In the lab, unstrained MgGeO3 (Pbca) shows an optical gap of 5.68 eV (polycrystal, 295 K, diffuse reflectance). With r2SCAN meta-GGA, we obtain for ilmenite-type MgGeO3 (R-3) (-2% uniaxial strain along [0001]) a calculated direct band gap of 4.910 eV.
With GGA-PBEsol, we obtain for Zr$_2$Rh$_2$BiSb (P$\bar{4}$m2, no. 115) a calculated energy band gap of 1.13 eV.
With r2SCAN meta-GGA, we obtain for Zr$_2$Pt$_2$AlSb (I$\bar{4}$2d, no. 122) an atomic volume of 20.8 Å³ per atom.
Calculations on TiSiC$_2$ (R3m, no. 160) (uniaxial strain ∥ [0001]: -0.5%) with sX-LDA yield a calculated direct band gap of 1.964 eV.
With optPBE-vdW, we obtain for KHI2 (R-3m) an atomic volume of 45.3 Å³ per atom.
Calculations on Hf$_3$Rh (Fm$\bar{3}$m, no. 225) (in the Nb$_3$Rh lattice) with BEEF-vdW yield an average DOS within approximately ±0.2 eV of the Fermi level of 1.120 states/eV per atom and an average Fermi velocity of 4.149 10⁵ m/s.
With HSE06 hybrid DFT, we obtain for XA-type Fe$_2$CoSi ((001) biaxial strain, ε = +1.5%) a calculated energy band gap of 0.00 eV.
Calculations on Ga2Al2BAs5 (R3m) (+0.5% biaxial strain in the (10-10) plane) with r²SCAN50 yield a calculated energy band gap of 3.04 eV.